Calculated properties

When the (100) face of K4Nb4B7AsO24 in P1 is calculated with r²SCAN, the surface energy per unit area is 0.35 J m-2.
We ran r²SCAN on interstitial He in La6Ce3N10 in C2/m and found that its He binding energy (one added atom) is -0.28 eV, its relaxation volume of one He interstitial is 1.4 Å³ and its net cell magnetic moment change ΔM for one added He atom is 0.00 μB.
We ran r²SCAN+rVV10 on ZnIn2(P2S6)2 in P2 and found that its ΔEf is -0.50 eV per atom.
We ran r²SCAN on Ce7In3O2 in I4/mmm and found that its density ρ is 7.01 g/cm³, its energy relative to competing phases is 51 meV atom⁻¹, its cohesive energy per atom is 4.70 eV per atom and its Fermi-level density of states is 0.92 per eV per atom.
When Sc3HfN3 in Pm-3m is calculated with r²SCAN (remark: the magnetic order is undecided), the site magnetic moment (max.) is 0.08 μB, the saturation magnetisation μ_0M_s is 0.06 T, the absolute DOS spin polarization at EF is 5 % and the magnetic energy difference ΔE = E_other − EFM (lowest-energy other order) is 2 meV per magnetic atom.
When TlBaF5 in R-3 is calculated with HSE, the calculated Eg is 4.30 eV.
We ran r²SCAN on Ba8Ta16O31 in I4/mmm and found that its Wulff-averaged surface energy is 0.77 J m-2, its Wulff area ratio A_{hkl}/A_total for the dominant form is 63 %, its Wulff shape flatness is 3.34, its elongation of the equilibrium crystal shape is 1, its particle sphericity from the Wulff construction is 0.69 and its formation energy ΔEf for a 5 nm crystallite is -2.744 eV per atom.
In the lab, ScCo2 (Fd-3m) shows a formation enthalpy of -97.49 kJ/mol (powder, direct synthesis calorimetry). We ran r²SCAN on ScCo2 in P63/mmc (NM calculation) and found that its ΔEf is -0.12 eV per atom.
We ran HSE on In4S3 in Pnnm and found that its calculated min. direct gap is 1.13 eV and its calculated band gap with SOC is 1.13 eV.
We ran r²SCAN on Ag18AuHg3In6 in C2/m and found that its density ρ is 10.79 g/cm³, its energy relative to competing phases is 37 meV atom⁻¹, its cohesive energy per atom is 2.56 eV per atom and its Fermi-level density of states is 0.30 per eV per atom.
We ran r²SCAN on vysotskite (PdS) in P42/m and found that its bulk modulus is 124 GPa.
When Rh15Ir(BO3)16 in R-3 is calculated with r²SCAN, the closest approach in energy of the top valence band to the next lower band around the VBM is 0.19 eV and the abs(Ev↑ − Ev↓) is 0.00 eV.
When the (310) surface of OsIr2 in Cmcm is calculated with r²SCAN, the surface energy per unit area is 2.95 J m-2.
When In4Ga3O9(AsO4) in R-3 is calculated with DD-RSH-CAM, the calculated DD-RSH-CAM band gap is 3.67 eV.
We ran r²SCAN on Li4CaO in I4/mmm and found that its bulk modulus is 21 GPa.
We ran r²SCAN on BeSiP2 in Pna21 and found that its bulk modulus is 99 GPa.
When Zn5Ge4Ta2O18 in R-3 is calculated with r²SCANh, the calculated min. direct gap is 4.85 eV, the density ρ is 7.03 g/cm³ and the energy relative to competing phases is 64 meV atom⁻¹.
When the (0001) face of Ti2Au3N in P-3m1 is calculated with r²SCAN, the surface energy per unit area is 1.01 J m-2.
We ran r²SCAN on Ba3Sr9Bi4Br12 in Pmmm and found that its bulk modulus is 26 GPa.
We ran r²SCAN+U on the (100) surface of GaVF5 in C2/c and found that its surface energy per unit area is 0.65 J m-2.
We ran HSE on SrPdO3 in Cmcm and found that its calculated Eg is 2.11 eV.
When Rb2BaO2 in P-3m1 is calculated with HSE, the calculated min. direct gap is 2.83 eV.
When Na2Gd2HfSi3O12 in Ibca is calculated with HSE, the calculated min. direct gap is 5.41 eV.
When Ba16Hf8S35 in C2 is calculated with r²SCAN+rVV10, the density ρ is 4.93 g/cm³, the energy relative to competing phases is 27 meV atom⁻¹ and the cohesive energy per atom is 5.46 eV per atom.
When Ba4Bi2O in I4mm is calculated with r²SCAN, the net magnetic moment μ is 0.00 Bohr magnetons per atom.
We ran r²SCANh on In12Ga11Ge2P23 in Pm and found that its volume per atom is 22.9 Å³ per atom.
When Ba2ZnO3 in C2/c is calculated with r²SCAN, the density ρ is 6.17 g/cm³, the energy relative to competing phases is -28 meV atom⁻¹ and the cohesive energy per atom is 4.80 eV per atom.
When the (131) surface of CuSc31Se32S16 in C2/m is calculated with r²SCAN, the surface energy per unit area is 0.52 J m-2.
We ran r²SCAN on the (001) face of Sr3Ru5O15(O2) in P-1 and found that its surface energy per unit area is 0.34 J m-2.
When Ca6Ni16Si7 in Fm-3m is calculated with r²SCAN, the ΔEf is -0.46 eV per atom.
When Ho3CuGeS7 in P63 is calculated with the study of doping limits (r²SCAN, against HSE06's band edges), the Fermi-level limit for hole doping, measured upward from the top of the valence band is 0.22 eV, the EC − EF at the n-type doping limit is 0.97 eV and the min(n-type doping limit below CBM, p-type doping limit above VBM) is 0.22 eV.
When the (010) face of K4ZnO3 in P-1 is calculated with r²SCAN, the ionization energy is 2.18 eV.